| compound | symmetry | system | observed | theory | result |
|---|---|---|---|---|---|
| RaMoF6 | R-3m | - | - | LAK | total magnetic moment per atom 0.25 μB/atom |
| double perovskite LiLa$_{2}$NbO$_{6}$ | - | +2.4% (001) biaxial strain | - | GGA-PBEsol | calculated band gap 3.39 eV |
| Cs$_{4}$Rb$_{4}$ZnHgBi$_{4}$ | C2/m, No. 12 | at 1.5 gigapascals | - | MACE-MPA-0+D3(BJ) (machine-learned potential) | V/N 46.0 Å3/atom |
| TiPt$_{2}$Se$_{3}$Te$_{3}$ | P3m1, No. 156 | - | - | r2SCAN+rVV10 | E$_{form}$ -0.63 eV/atom |
| BaW$_{7}$O$_{9}$ | P4/mmm, No. 123 | - | - | r²SCAN | crystallographic density D$_{x}$ 12.71 g/cc; average nearest-neighbor distance 2.103 Å; unit-cell edge length a 4.111 Å; c lattice constant 12.12 Å; mean first-shell distance ⟨R⟩ for the W site 2.064 Å |
| PtAgIr$_{6}$ | P4/mmm, No. 123 | - | - | GGA-PBEsol | V/N 14.4 Å3/atom |
| rock-salt LaN | Fm$\bar{3}$m, No. 225 | - | volume 18.30 Å³/atom (diffraction) | GGA-PBEsol | V/N 18.1 Å3/atom |
| CsRb$_{2}$CdF$_{5}$ | Immm, No. 71 | -2.25% (100) biaxial strain | - | GGA-PBEsol | calculated minimum direct band gap 4.495 eV |
| SnHfS3Te | P3m1 | on the lattice of SnPtS3Te | - | LAK | density of states N(E) averaged over approximately E$_{F}$ ± 0.2 eV 0.226 states/eV per atom |
| CdAs2 | I4122 | - | - | DFT-LDA | V/N 23.7 Å3/atom |
| C$_{23}$H$_{25}$NO$_{4}$ | P$\bar{1}$, No. 2 | - | - | r2SCAN+D3(BJ) | lowest ω$_{opt}$(Γ) (< 0 if imaginary) 27.09 cm-1 |
| IrAl$_{2}$BiO$_{8}$ | Cmmm, No. 65 | - | - | DFT-LDA | total magnetic moment per atom 0.05 μB/atom |